First-principles data

* Sc2CF2 (#164), Si replacing C, 12.5% Si: HISS calculated widest gap near the Fermi level 1.576 eV, calculated gap between filled and empty levels 1.576 eV
* RbLiMoO4 (Cc), Cd substituting for Li, 1 in 4: GW (G0W0@r2SCAN) calculated widest gap near the Fermi level 3.407 eV, calculated gap between filled and empty levels 1.981 eV
* cadmium germanium phosphide chalcopyrite, Fe replacing Cd, 1 in 8: hybrid DFT (HSE06) calculated widest gap near the Fermi level 1.453 eV, calculated gap between filled and empty levels 1.453 eV, net spin moment of the cell 4 μB, largest spin moment on one atom 3.510 μB; vs experiment: undoped CdGeP2 (I-42d): band gap 1.8 eV
* Pb4CdS5 (#71), neutral Pb self-interstitial, 30-atom cell: DFT (r2SCAN) calculated widest gap near the Fermi level 0.431 eV, calculated gap between filled and empty levels 0.431 eV
* TlCu2TaS4 (Pm): LC-ωPBE calculated widest gap near the Fermi level 7.527 eV, calculated gap between filled and empty levels 7.527 eV
* layered lithium chromium oxide, F replacing O, 1 in 14: DFT-PBEsol (remark: not the ground state; doubtful: the moment doesn't fit the electron count, so bands are partly filled on this k-mesh) calculated widest gap near the Fermi level 0.888 eV, calculated gap between filled and empty levels 0.000 eV
* thallium tetrafluoroaluminate (TlAlF4) (#15): HISS calculated widest gap near the Fermi level 5.750 eV, calculated gap between filled and empty levels 5.750 eV
* magnesium acetylide (MgC2) (#136), Au replacing Mg, 1 in 16: DD-RSH-CAM calculated widest gap near the Fermi level 2.770 eV, calculated gap between filled and empty levels 2.770 eV, net spin moment of the cell 1 μB, largest spin moment on one atom 0.488 μB